With optB88-vdW, we obtain for B1 chromium monocarbide ((110) plane strained biaxially by +1.6%, remaining dimensions unchanged) a DOS within ~0.2 eV of EF of 0.893 states/eV per atom, an average Fermi velocity of 2.439 10⁵ m/s, a spin polarization near EF of 57.03 % and a highest spin magnetic moment among all atomic sites of 1.715 Bohr magnetons. With r²SCAN, we obtain for hcp Al (space group P63/mmc) a DOS within ~0.2 eV of EF of 0.385 states/eV per atom, an average Fermi velocity of 15.34 10⁵ m/s, an isotropically averaged Drude plasma energy of 12.73 eV, an intraband plasma frequency ωp (E ∥ ab) of 12.47 eV, a free-carrier plasma energy in the c direction of 13.22 eV and a bulk resistivity × MFP, directional mean of 4.938 10⁻¹⁶ Ω m². Experiment gives Al (Fm-3m) a plasma energy of 14.9 eV, a plasma energy of 12.5 eV (Drude fit to optical data), a plasma energy of 14.98 eV and a product of resistivity and mean free path of 7.6 10⁻¹⁶ Ω m² (single crystal, by Fuchs' model, residual resistivity against thickness). Calculations on Cs₄Cu₃Ag (space group No. 25) (+2% (001) biaxial strain) with r²SCAN yield a wavenumber of the lowest-lying optical phonon at the Brillouin zone centre (negative if imaginary) of 13.25 1/cm. Calculations on hydrogen (space group No. 139) (P = 3 GPa) with rVV10 yield a wavenumber of the lowest-lying optical phonon at the Brillouin zone centre (negative if imaginary) of 246.3 1/cm. Calculations on CaLaIn₄ (space group No. 44) with HSE06 yield a wavenumber of the lowest-lying optical phonon at the Brillouin zone centre (negative if imaginary) of 32.60 1/cm. With MACE-MPA-0 (machine-learned potential), we obtain for LaAlTa₂O₈ (space group No. 10) a wavenumber of the lowest-lying optical phonon at the Brillouin zone centre (negative if imaginary) of 41.40 1/cm. Calculations on Zr₃NbPd₈ (space group No. 12) with HSE06 yield a volume per atom of 16.8 Å³ per atom. Calculations on Bi₄Se₃O₄ (space group No. 38) with SevenNet-l3i5 (machine-learned potential) yield a volume per atom of 20.1 Å³ per atom. With HSE06, we obtain for Na₄SrAs₂ (space group No. 166) an effective mass of electrons of 0.11 m_0. Calculations on Ti₂Ir (space group No. 140) (at the lattice parameters of Zr₂Ir) with GAM yield a wavenumber of the lowest-lying optical phonon at the Brillouin zone centre (negative if imaginary) of 40.64 1/cm. With HSE06, we obtain for MnFeAl (space group No. 129) (remark: doubtful) an enthalpy of formation of -0.09 eV per atom. With r²SCAN, we obtain for CoNi₅ (space group No. 187) a wavenumber of the lowest-lying optical phonon at the Brillouin zone centre (negative if imaginary) of 69.17 1/cm.